rocksaline MgN$_{2}$W | MACE-MPA-0 (machine-learned potential) | Hill shear modulus 86.10 GPa | Young's modulus (Voigt–Reuss–Hill average) 218.8 GPa | elastic tensor component C$_{11}$ 344.9 GPa | elastic tensor component C$_{12}$ 136.9 GPa | elastic tensor component C$_{13}$ 60.13 GPa | elastic tensor component C$_{33}$ 260.4 GPa
hexagonal AgCuO$_{4}$Y$_{2}$ (P$\bar{6}$m2) | DFT-PBEsol | average electron effective mass 0.77 m_0
triclinic C$_{22}$H$_{19}$NOSe (P1), under an applied pressure of 3 GPa | rVV10 | volume per atom 8.7 Å^3/atom; vs experiment: C22H19NOSe (P1) at ambient pressure: volume 10.32 Å³/atom (100 K, diffraction)
tetragonal InLa$_{2}$MgNi (P4/mmm), shear strain of +4.5% between the [110] and [001] directions | HSE12s | density of states within about 0.2 eV of the Fermi energy 0.638 states/eV per atom | strain energy per atom 4.464 meV per atom | shear stress τ 1.102 GPa
tetragonal Au$_{3}$Ba$_{2}$GaIn$_{4}$ (P$\bar{4}$m2) | DFT (r2SCAN) | formation energy -0.61 eV atom⁻¹
rhombohedral Be$_{3}$HgS$_{3}$Te (R3m) | PET-OMat-S (machine-learned potential) (remark: without LO-TO splitting) | top zone-centre optical mode 583 cm⁻¹
orthorhombic La$_{4}$Pt$_{3}$Zn (Pmm2) | DFT (r2SCAN) | volume per atom 25.8 Å^3/atom
HfV4C4P (I4/mmm) | DFT (r2SCAN) | formation energy -0.29 eV atom⁻¹
tetragonal GaIr$_{4}$La$_{2}$Si$_{3}$ (P$\bar{4}$m2) | DFT-PBEsol | B$_{0}$ 175 GPa
rhombohedral Hf$_{3}$S$_{8}$Ti (R$\bar{3}$m) | r²SCAN+D3(BJ) | average electron effective mass 0.62 m_0
cubic HfPbPd (F$\bar{4}$3m) | GLLB-SC (remark: doubtful: the gap is so narrow that the bands may be inverted) | average electron effective mass 0.44 m_0
rock-salt YSe (Fm-3m), -1.6% uniaxial strain along [001] | M06-SX | density of states within about 0.2 eV of the Fermi energy 0.390 states/eV per atom | average Fermi velocity 10.79 10⁵ m/s | strain energy per atom 4.219 meV per atom | longitudinal stress in uniaxial tension (+) or compression (−) -3.544 GPa
tetragonal GaNaS$_{2}$ (I$\bar{4}$2d) | hybrid DFT (HSE06) | average electron effective mass 0.29 m_0
monoclinic IrTe$_{4}$Zr (P2/m) | r²SCAN+rVV10 | volume per atom 28.2 Å^3/atom
monoclinic BiBr$_{2}$I (C2/m) | rev-vdW-DF2 | theoretical bandgap 2.38 eV
tetragonal FeNi$_{2}$Ta (P4/mmm) | DFT (LDA) | density of states within about 0.2 eV of the Fermi energy 0.979 states/eV per atom | average Fermi velocity 1.863 10⁵ m/s | spin polarisation of the electronic states near the Fermi level -57.41 % | largest single-site spin moment (m$_{max}$) 0.656 Bohr magnetons